DFT results

* tetragonal Cu2GaBSe4 (space group I-4): r2SCAN ε_elec from r2SCAN 8.97
* trigonal Rb3TlAu6Se5 (10-10) surface (space group P31m): the study of adsorption in HSE06+D4 (starting from r²SCAN+rVV10's structures) CO adsorption energy (HSE06+D4) -0.63 eV
* Heusler Ru2TiSn (space group Fm-3m): r2SCAN calculated band gap 0.14 eV
* monoclinic Zr8C4O3 (space group C2/m), chlorine in an interstitial position: r2SCAN Cl-induced change in net cell magnetic moment (one atom added) 0.00 μB
* MgZrN2 (space group I41/amd): LDA cell volume per atom 11.0 Å3/atom
* hexagonal Zr36VGe17N18 (space group P-6m2): r2SCAN (remark: the magnetic order is undecided) magnetization M 0.04 μB per atom
* orthorhombic GdTh5 (010) surface (space group Cmmm): r2SCAN surface formation energy 1.08 J/m²
* orthorhombic BaIn2O4 (space group Pnma): the study of doping limits (r²SCAN, against HSE06's band edges) n-type doping limit below the conduction band minimum -0.26 eV, p-type Fermi-level pinning energy above the valence-band maximum 1.03 eV
* Ag16CuIn15Te24Se8 (space group P1): HSE06 calculated band gap 0.00 eV
* grattarolaite (Fe3O3(PO4)) (space group R3m): HSE06 cell volume per atom 11.6 Å3/atom; vs measured: volume 11.54 Å³/atom (diffraction)
* PrAgGa2 (space group R-3m), (01-12) surface: r2SCAN (remark: on (01−12), C next to Pr, H to Ga and Pr) CH4 dissociated-state energy with the fragments next to each other (r2SCAN meta-GGA) 0.36 eV
* tetragonal Hf3Si2 (space group P4/mbm): RPBE Ead of H using RPBE -1.07 eV